BLYP run on zinc-blende CuCl (F-43m) finished: bulk elastic modulus = 40 GPa; vs observed: bulk modulus 39.3 GPa (sphalerite)
PBE0 run on YNiSb (F-43m) finished: unit-cell parameter a = 6.316 Å; vs observed: a = 6.312 Å (diffraction)
r²SCAN run on ZrW2O8 (P213) finished: E_f = -2.66 eV/atom
optB88-vdW run on Zn2GeO4 (R-3) finished: cell volume per atom = 13.6 A^3/atom; vs observed: volume 13.41 Å³/atom (diffraction)
LAK run on In2Li2GeSe6 (Cc), lattice parameters and atomic positions from r2SCAN+rVV10 finished: calculated band gap = 1.94 eV; vs observed: band gap 2.3 eV
LAK run on zinc-blende BeS (F-43m) finished: unit-cell parameter a = 4.894 Å; vs observed: a = 4.865 Å (sphalerite, 298 K)
SCAN run on tetragonal rutile tin dioxide (remark: without LO-TO splitting) finished: highest Γ-point phonon frequency = 767 cm⁻¹; vs observed: highest zone-centre phonon 781 cm⁻¹ (Raman)
PBE+D3 run on tetragonal bismuth oxybromide (P4/nmm) (remark: the highest polar mode's) finished: ωTO(Γ) = 451 cm⁻¹
GLLB-SC run on CrSb2 (chromium diantimonide) (Pnnm), geometry optimized with r2SCAN finished: calculated band gap = 0.00 eV; vs observed: band gap 0.1 eV (single crystal, activated resistivity)
LDA run on Na2Ga2GeS6 (Fdd2) finished: E_f = -0.83 eV/atom
HSE06+D3 run on inverse spinel cobalt ferrite (Imma) (remark: D3 may have made this false) finished: E_f = -1.74 eV/atom; vs observed: CoFe2O4 (Fd-3m): formation enthalpy -1087.8 kJ/mol, or -1.6106 eV/atom
r²SCAN+D3 run on Cr2GaC (chromium gallium carbide) (P63/mmc) finished: bulk elastic modulus = 148 GPa; vs observed: bulk modulus 188 GPa (powder, synchrotron XRD in a diamond anvil cell to 50 GPa)